compound, symmetry, case, method, remark, result, experimental value
InGaAl4Sb6, P3m1, -0.8% biaxial strain in the (0001) plane, GGA-PBE, -, volume 30.8 Å³/atom, -
h-ScN, -, -, r²SCAN, -, volume 13.5 Å³/atom, ScN (Fm-3m): volume = 10.94 Å³/atom (diffraction)
MgHgB4C4, P2/m, -, GGA-PBE, -, formation energy 0.10 eV/atom, -
tetragonal perovskite PbTiO3, -, "-2.25% uniaxial strain along [001], other dimensions held", GW (G0W0@PBE), -, theoretical smallest direct gap 4.483 eV, -
In3B5N8, P3m1, -, r2SCAN+D3(BJ), -, volume 11.4 Å³/atom, -
CaTiO3, Pm-3m, on the lattice of CaZrO3, PBE0, -, theoretical smallest direct gap 4.020 eV, "unstrained CaTiO3 (orthorhombic perovskite, Pnma): smallest direct gap = 3.5 eV (Gamma-Gamma, approximate)"
BiAlO3, R3, -, SevenNet-l3i5 (machine-learned potential), -, volume 12.5 Å³/atom, -
Li2Co2Ta2O9, P-3c1, -, PBE+U, -, lattice constant a 5.016 Å; lattice constant c 13.74 Å, -
Ba2LuSbO6, Fm-3m, -, GGA-PBEsol, doubtful, density 7.679 g/cm³, -
ordered InSb0.5As0.5, P-4m2, -, r2SCAN+D3(BJ)-ATM, -, theoretical band gap 0.00 eV, "InSb0.5As0.5 (alloy, zinc blende, F-43m): band gap = 0.11 eV (film, 5 K, magneto-infrared transmission)"
GeSi2N4, Pm, "-2.25% biaxial strain in the (010) plane, other dimensions held", GGA-PBE, doubtful, energy relative to the unstrained cell 19.61 meV/atom, -
As2Se3, -, "2D form, +2.4% uniaxial strain in its plane, at right angles to a shortest lattice vector", r²SCAN, -, electron affinity 4.53 eV, -